Calculated properties

compound  symmetry  case  theory  volume [Å³ per atom]  measured
NbO2  No. 205  -  PBEsol  10.6  NbO2 (I41/a): volume = 11.71 Å³/atom (diffraction)
BF2  No. 14  at 2 GPa  rev-vdW-DF2  11.6  BF2 (P21/c) at ambient pressure: volume = 14.07 Å³/atom (diffraction)
spinel CdAl2O4  Fd-3m  at 4 GPa  OFR2  10.3  -
IrFe5  No. 65  at 2.5 GPa  r2SCAN  12.2  -
Pb3ZnLa5  No. 193  -0.8% biaxial strain in the (0001) plane  r2SCAN  32.2  -
CdNa2CsF5  No. 71  -  PET-MAD-S 1.6 (machine-learned potential)  16.6  -
Pd7Cd  Fm-3m  -2.4% biaxial strain in the (110) plane  PET-OMat-S (machine-learned potential)  15.6  -
Cu5NiCo4  No. 8  -  PET-OMat-S (machine-learned potential)  11.3  -
rock-salt GeS  Fm-3m  at 2 GPa  vdW-DF  21.4  GeS (Pnma) at ambient pressure: volume = 20.48 Å³/atom (diffraction)
MgCd2Se3  P3m1  -  r2SCAN  28.0  -
Al5CoPd3Pt  Pmm2  -  MACE-MPA-0 (machine-learned potential)  13.8  -
NbRu4Al3  I4/mmm  -  r2SCAN  13.9  -